DFT results

| Crystal | Symmetry | System | Theory | Remark | Result | experiment |
|---|---|---|---|---|---|---|
| ordered Mg0.5Hg0.5S | - | (010) film, about 9 Å thick (on the ordered crystal's own axes), with Cd for the outermost Hg | LDA | - | computed energy band gap 1.49 eV | - |
| monoclinic In5AlN3As3 | Cm | neutral missing nitrogen atom (VN) (site 2 of 3), 36-atom cell | HISS | - | density of states within about 0.4 eV of the Fermi energy 0.089 states/eV per atom | - |
| Sc2FeCo3 | - | (10-10) film, about 8 Å thick (on the ordered crystal's own axes), with Nb for the outermost Sc | PBEsol | - | density of states within about 0.2 eV of the Fermi energy 1.513 states/eV per atom; spin polarization ratio near the Fermi energy -23.76 %; largest on-site spin moment 1.611 Bohr magnetons | - |
| Cd5Zn3S6Te2 | R3m | Sb substituting for Cd (site 5 of 5), 1 in 15 | r²SCAN | - | a-axis length 4.137 Å; cell length c 82.66 Å; mean dopant-site bond length (CN = 4) 2.780 Å; relative change in volume per atom 0.957 % | - |
| monoclinic LaCo | P2_1/m | - | PET-OMat-S (machine-learned potential) | - | V/N 22.7 Å^3/atom | - |
| orthorhombic Ni13Au3 | Amm2 | lithium-on-gold substitution (LiAu) (next to 2 Au and 10 Ni), 1 in 6 | PBEsol | doubtful: the average over energy may be far from the value at the Fermi level itself, and can even change the other way | spin polarization ratio near the Fermi energy -61.53 % | - |
| orthorhombic Ti2Rh(001) | Cmcm | 8.7 Å film | r²SCAN | - | electron work function 4.39 eV | - |
| tetragonal TiMo2(110) | I4/mmm | 8.8 Å film | r²SCAN+SOC | - | density of states within about 0.2 eV of the Fermi energy 0.870 states/eV per atom | - |
| monoclinic Sn4MgZnO6 | Pm | - | AK13 | - | median of the optical transition energies 5.039 eV | - |
| RuWO5 | Pmma | - | PBEsol | - | V/N 12.8 Å^3/atom | - |
| tetragonal Fr4HfTe4(110) | I-42m | 16.4 Å film | PBEsol | - | electron affinity 1.98 eV | - |
| rhombohedral Cd3Zn2S2Se3(11-20) | R3m | 8.2 Å film | HSEsol | - | computed energy band gap 2.51 eV | - |
| orthorhombic TaMo2ReSe8 | Pmm2 | - | rVV10 | - | ν (Hill average) 0.249 | - |
| Cu2WO4 | P-1 | Be substituting for Cu (site 1 of 5), 1 in 8 | r²SCAN | - | computed largest E_g near the Fermi energy 0.658 eV; computed ε(lowest unoccupied) − ε(highest occupied) 0.316 eV | undoped Cu2WO4 (P1): band gap = 1.97 eV (powder, diffuse reflectance) |
| triclinic BiN9 | P-1 | neutral missing nitrogen atom (VN) (site 3 of 9), 40-atom cell | r²SCAN+D3(BJ) | - | avg. 1NN radial relaxation around the defect (+ outward, − inward) -0.633 Å; maximum host-atom displacement Δr_max 0.936 Å | - |
| PbF3 | Fm-3m | (001) surface, 4.5 Å film | r²SCAN | - | γ_surf 0.26 J/m² | - |
| W3Mo3Al2 | Pmm2 | - | HSE03 | - | density of states within about 0.4 eV of the Fermi energy 0.366 states/eV per atom | - |
| Ca2AlO4 | I4/mmm | neutral Ca interstitial, 35-atom cell, from the pure elements | HSE06 | doubtful: it includes the strain energy of another functional's geometry | ΔE_f -5.30 eV | - |
| monoclinic AgCoF4 | P2/m | nickel-on-cobalt substitution (NiCo), 1 in 4 | r²SCAN | doubtful: it includes the strain energy of another functional's geometry | energy of substitution 0.70 eV | - |
| Zr2CoGa3 | - | (10-10) film, about 9 Å thick (on the ordered crystal's own axes) | HSE06 | - | electron work function 3.73 eV | - |
| cubic Sc2O3 | - | - | TM | doubtful: it includes the strain energy of another functional's geometry | enthalpy of formation -3.63 eV per atom | formation enthalpy = -1908 kJ/mol (cubic, 298 K) |
| monoclinic Ta2Nb4As3P3 | Cm | silicon-on-phosphorus substitution (SiP) (next to 5 Nb and 1 Ta), 1 in 9 | r²SCAN | - | a-axis length 12.08 Å; cell parameter along the b axis 3.413 Å; cell length c 10.16 Å; mean dopant-site bond length (CN = 6) 2.590 Å; relative change in volume per atom 0.323 % | - |
| tetragonal MgY5Sc4(110) | P4/mmm | 9.7 Å film | PBEsol | - | density of states within about 0.2 eV of the Fermi energy 2.140 states/eV per atom | - |
| trigonal KFeMo2O8(10-10) | P-3m1 | 9.8 Å film | LDA+U | doubtful: it includes the strain energy of another functional's geometry | γ_surf 2.07 J/m² | - |
| cubic Mg3CuO4 | Pm-3m | - | PBEsol | - | enthalpy of formation -2.27 eV per atom | - |
| Ni3Sn-type Ni3In | - | - | PBEsol | - | magnetization M 0.12 Bohr magnetons per atom | - |
| monoclinic Zr5TaRu8AlGa | P2/m | - | r²SCAN | - | mean separation ⟨d⟩ between gallium and its 14 closest neighbors 2.929 Å; mean separation ⟨d⟩ between aluminum and its 14 closest neighbors 2.920 Å | - |
| orthorhombic LaRu2B2(010) | Fddd | 6.8 Å film | HSE06 | - | electron work function 3.94 eV | - |
| trigonal RuRhCoAl3 | P3m1 | - | r²SCAN | - | density of states within about 0.2 eV of the Fermi energy 0.218 states/eV per atom | - |
| trigonal SrRu2O6 | P-31m | iridium-on-ruthenium substitution (IrRu), 1 in 6 | PBEsol | - | net spin magnetisation per cell 1 Bohr magnetons; largest on-site spin moment 0.963 Bohr magnetons | - |
| tetragonal Co4ZnGa3 | P4/mmm | neutral gallium-on-cobalt antisite defect (GaCo) (next to 4 Ga and 4 Zn), 32-atom cell, from the pure elements | PBEsol | - | ΔE_f 1.20 eV | - |
| orthorhombic NbAu2(001) | Cmcm | 7.2 Å film | PBEsol | - | computed energy band gap 0.00 eV | - |